Simulation summary

| Crystal | Symmetry | System | Method | Average volume per atom [Å3/atom] | expt. |
|---|---|---|---|---|---|
| CdGeAsSb | Cc, no. 9 | under biaxial strain of +2% in the (100) plane | PET-OMat-S (machine-learned potential) | 30.3 | - |
| In<sub>3</sub>AlP<sub>4</sub> | I-42m, no. 121 | - | LDA | 23.4 | - |
| Cs<sub>3</sub>Ag<sub>3</sub>Sb<sub>2</sub> | R-3m, no. 166 | - | r2SCAN+SOC | 37.7 | - |
| rhombohedral potassium niobium oxide | R3m, no. 160 | - | r²SCAN | 13.0 | KNbO3 (P4mm): volume = 12.98 Å³/atom (diffraction) |